Q: What does EAM (force field) give for purple gold (AuAl2) (at 4 GPa)?
A: The average volume per atom is 18.8 Å³/atom.
In the lab, AuAl2 (Fm-3m) at ambient pressure shows a volume of 18.00 Å³/atom (diffraction).

Q: What does GGA-PBEsol give for Sn3Ge4Se4Te3 (R3m, #160)?
A: The a-axis length is 4.143 Å, the lattice parameter c is 72.27 Å, the ρ is 6.240 g/cm3, the average nearest-neighbor distance is 2.846 Å, the shortest bond length from Ge to its first coordination sphere is 2.734 Å and the maximum distance from Ge to its first-shell neighbors is 3.045 Å.

Q: What does PBE+D3(BJ) give for RePtS4 (P2/m, #10)?
A: The mean density of states in a window of roughly ±0.2 eV centred on EF is 0.529 states/eV per atom, the G_VRH is 40.11 GPa and the Hill Young's modulus EH is 98.98 GPa.

Task: estimate the LAK result for Ni4N (P-43m, #215).
Answer: mean density of states in a window of roughly ±0.2 eV centred on EF 0.833 states/eV per atom

Task: estimate the PBE+U result for NaFeVF6 (P321, #150).
Answer: ΔEf -2.96 eV per atom

Task: estimate the optB88-vdW result for Zr2Ag (I4/mmm, #139).
Answer: mean density of states in a window of roughly ±0.2 eV centred on EF 0.644 states/eV per atom and mean carrier speed at the Fermi energy 4.053 10⁵ m/s

Task: estimate the LDA result for IrGe (Pnma, #62) (-0.5% biaxial strain in the (001) plane).
Answer: mean density of states in a window of roughly ±0.2 eV centred on EF 0.538 states/eV per atom

Q: What does SevenNet-l3i5 (machine-learned potential) give for Li2NiAlO4 (C2/m)?
A: The frequency of the lowest Γ-point optical mode (negative values denote imaginary frequencies) is -105.5 cm-1.

Task: estimate the GGA-PBEsol result for Zr3Ga2 (P4/mbm, #127) (-0.75% biaxial strain in the (001) plane).
Answer: mean density of states in a window of roughly ±0.2 eV centred on EF 1.099 states/eV per atom and average of the two in-plane principal stresses (tension taken as positive) -1.478 GPa

Task: estimate the MACE-MPA-0 (machine-learned potential) result for Ta3W2Pt5 (P4/mmm, #123) (remark: without LO-TO splitting).
Answer: highest-frequency Γ mode without LO–TO splitting 160 cm-1

Task: estimate the LDA result for zinc-blende GeC (F-43m, #216).
Answer: computed direct band gap 4.737 eV

Task: estimate the GGA-PBEsol result for In3AlO6 (R3) (on the lattice of Ga3AlO6).
Answer: average nearest-neighbor distance 1.852 Å and mean In-site bond distance (CN = 6) 2.067 Å

Q: What does LDA+U give for ZnCr2O4 (Fd-3m) (+1.2% biaxial strain in the (001) plane) (remark: not the ground state)?
A: The maximum site-projected spin moment is 2.936 μB.

Q: What does SevenNet-0 (machine-learned potential) give for Pb3ZrTi2O9 (Cmm2, #35) (remark: without LO-TO splitting)?
A: The highest-frequency Γ mode without LO–TO splitting is 728 cm-1.

Q: What does PET-MAD-S 1.6 (machine-learned potential) give for RbClF2 (R-3m)?
A: The frequency of the lowest Γ-point optical mode (negative values denote imaginary frequencies) is 95.31 cm-1.

Task: estimate the HSE06@PBE result for a nanosheet of InTe (on the lattice of InSe).
Answer: computed electronic band gap 1.71 eV

Q: What does HSE06@PBE give for NaO3Cl (P21/m)?
A: The computed electronic band gap is 6.76 eV.

Task: estimate the GGA-PBEsol result for Nb3V2CN4 (Amm2) (+4.5% biaxial strain in the (010) plane, other dimensions held).
Answer: mean density of states in a window of roughly ±0.2 eV centred on EF 0.436 states/eV per atom, strain energy per atom 91.98 meV/atom and average of the two in-plane principal stresses (tension taken as positive) 30.26 GPa

Q: What does GGA-PBEsol give for KCu2TaSe4 (Ama2, #40) (+2% biaxial strain in the (010) plane) (remark: doubtful)?
A: The average of the two in-plane principal stresses (tension taken as positive) is 1.023 GPa.

Task: estimate the GGA-PBEsol result for WMoO6 (I4/mmm) (at 5 GPa).
Answer: computed electronic band gap 0.24 eV

Task: estimate the mBJ result for Mg3SeTe2 (P3m1, #156).
Answer: electron effective mass 0.28 m0

Q: What does PBE+D3(BJ) give for InGaTe2 (P63mc, #186)?
A: The frequency of the lowest Γ-point optical mode (negative values denote imaginary frequencies) is 18.23 cm-1.

Task: estimate the GGA-PBEsol result for Cs2AgInCl6 double perovskite (Fm-3m, #225) (+1% uniaxial strain along [111]) (remark: doubtful).
Answer: directionally averaged hole effective mass (harmonic mean) 0.620 m0

Q: What does PBE+D3(BJ) give for HfZrSe2Te2 (Pm) (+2% uniaxial strain along [010])?
A: The a-axis length is 6.339 Å, the b is 3.875 Å, the lattice parameter c is 6.552 Å, the ρ is 7.046 g/cm3, the average nearest-neighbor distance is 2.735 Å and the shortest bond length from Zr to its first coordination sphere is 2.676 Å.

Task: estimate the GGA-PBEsol result for InGaN2 (Pmc21, #26) (+1.5% uniaxial strain along [010], other dimensions held).
Answer: frequency of the lowest Γ-point optical mode (negative values denote imaginary frequencies) 87.86 cm-1

Q: What does r²SCAN give for W3CP2 (R32) (remark: without LO-TO splitting)?
A: The highest-frequency Γ mode without LO–TO splitting is 498 cm-1.

Task: estimate the SevenNet-l3i5+D3(BJ) (machine-learned potential) result for In5GaSe5S (P3m1, #156) (-1.5% uniaxial strain along [1-100]).
Answer: strain energy per atom 0.918 meV/atom and σ_uniaxial (tensile > 0) -0.687 GPa

Q: What does HSE06@PBE give for 3R-MoS2 (R3m, #160) (+3.6% uniaxial strain along [11-20], other dimensions held)?
A: The computed direct band gap is 2.030 eV.

Task: estimate the LDA result for In3GaTe4 (Pm, #6) (remark: doubtful: it includes the strain energy of another functional's geometry).
Answer: ΔEf -0.27 eV per atom

Task: estimate the GGA-PBE result for ScNi2 (Fd-3m, #227).
Answer: mean density of states in a window of roughly ±0.2 eV centred on EF 0.765 states/eV per atom

Task: estimate the GGA-PBEsol result for a nanosheet of SnZnSSe (-1% uniaxial strain in its plane, at right angles to a shortest lattice vector) (remark: doubtful).
Answer: IP 4.88 eV

Q: What does GGA-PBEsol give for Ta4CN3 (R-3m) (at 2.5 GPa)?
A: The a-axis length is 3.105 Å, the lattice parameter c is 30.42 Å, the ρ is 15.26 g/cm3, the average nearest-neighbor distance is 2.174 Å, the shortest bond length from N to its first coordination sphere is 2.165 Å and the maximum distance from N to its first-shell neighbors is 2.252 Å.